crystal  symmetry  case  method  remark  result  observed
simple cubic Ge  Pm-3m  -  MACE-MPA-0 (machine-learned potential)  -  V/N 19.9 Å3/atom  Ge (Fd-3m): volume 22.63 Å³/atom (298 K, diffraction)
KLaFeTaO6  P4mm  -  DFT (r2SCAN)  not the ground state  density of states N(E) averaged over approximately EF ± 0.4 eV 0.102 states/eV per atom; DOS spin polarization near EF -30.41 %; maximum site-projected spin moment 3.789 μB  -
PbCdSeTe  R3m  (11-20) surface plane, 4.4 Å thick film  WC  doubtful: it includes the strain energy of another functional's geometry  surface energy γ 0.20 J/m2  -
4H-BaRuO3  P63/mmc  Sb substituting for Ru, 1 in 8  DFT (r2SCAN)  doubtful: it includes the strain energy of another functional's geometry  substitutional energy -0.89 eV  -
B1 HfN  -  (001) surface plane, 9.1 Å thick film  PBE+rVV10L  doubtful: it includes the strain energy of another functional's geometry  surface energy γ 1.90 J/m2  -
NiTeSe  P3m1  -  DFT (LDA)  -  density of states N(E) averaged over approximately EF ± 0.4 eV 0.481 states/eV per atom  -
rutile IrO2  -  substitutional tungsten on the iridium site (W_Ir), 1 of 8 replaced  DFT-PBEsol  -  substitutional energy -3.36 eV  -
Mg2Ag5  C2/m  -  EAM (force field)  -  G_VRH 18.86 GPa; Hill Young's modulus EH 52.50 GPa; Poisson's ratio νH in the Hill approximation 0.392; longitudinal wave speed cL in a polycrystal 3.735 km/s; S-wave velocity of the polycrystalline material 1.575 km/s; Debye temperature ΘD from the average sound velocity 201.0 K  -
2H-SnS2  P-3m1  sheet, 1L  r2SCAN+D3(BJ)  -  mh* (harmonic average over directions) 0.461 m₀  -
ordered Hf0.5Ti0.5N  P-6m2  (11-20) surface plane, 7.6 Å thick film  DFT-PBEsol  -  workfunction 3.33 eV  -
HfMoN2  P-6m2  substitutional carbon on the nitrogen site (C_N), with 5.56% carbon  DFT-PBE  -  lattice parameter a 3.007 angstrom; unit-cell parameter c 5.561 angstrom; average distance from the impurity site to the 6 nearest atoms 2.211 angstrom; volume change per atom 0.173 %  -
Al5NbC6  C2/m  -  DFT-PBE  -  crystal density 4.134 g/cm³; average nearest-neighbor distance ⟨dNN⟩ 2.139 angstrom; lattice parameter a 5.281 angstrom; cell length b 9.164 angstrom; unit-cell parameter c 5.275 angstrom; interaxial angle β in the conventional cell 109.3 degrees  -
BiSbSe2Te  R3m  sheet, 1L  DFT-PBEsol  -  mh* (harmonic average over directions) 0.487 m₀  -
LiTaO3  Cmcm  -  MACE-MPA-0 (machine-learned potential)  -  ΔHf -2.71 eV/atom  LiTaO3 (hexagonal, R3c): formation enthalpy -1419.2 kJ/mol (298 K)
Al3NPSb  Cm  (010) surface plane, 3.6 Å thick film  DFT-PBEsol  -  surface energy γ 0.54 J/m2  -
AgCoAl  I4mm  (100) surface plane, 5.8 Å thick film  DFT (r2SCAN)  -  surface energy γ 1.85 J/m2  -
covellite CuS  -  neutral missing copper atom (v_Cu) (3-fold site), 36-atom supercell, S-rich conditions  DFT-PBE  -  energy of formation 0.32 eV  -
cubic ReO3  -  neutral missing rhenium atom (v_Re), 32 atoms per supercell  rev-vdW-DF2  -  density of states N(E) averaged over approximately EF ± 0.4 eV 0.411 states/eV per atom  -
FeCoP2S6  C2  sheet, 1L  rev-vdW-DF2  -  magnetic moment 0.50 Bohr magnetons per atom  -
GeBiSbSe4  -  sheet  DFT-PBE  doubtful  workfunction 5.58 eV  -
KNa2N9  C2/m  -  DFT-PBEsol  -  V/N 16.1 Å3/atom  -
InAl2N3  P3m1  substitutional mercury on the aluminum site (Hg_Al) (site 1 of 4), 1 of 12 replaced  PBE+D3(BJ)  doubtful: a missing or small moment may come from starting with too little spin, or none  net magnetic moment of the simulation cell (spin only) 0.000 μB; maximum site-projected spin moment 0.000 μB  -
ordered Ta0.5Nb0.5C  Pmma  neutral antisite niobium on the tantalum sublattice (Nb_Ta), 32 atoms per supercell  DFT-PBEsol  -  density of states N(E) averaged over approximately EF ± 0.4 eV 0.417 states/eV per atom  -
CaGaN  P4/nmm  Hf substituting for Ca, 1 in 8  DFT (LDA)  doubtful  density of states N(E) averaged over approximately EF ± 0.4 eV 0.114 states/eV per atom  -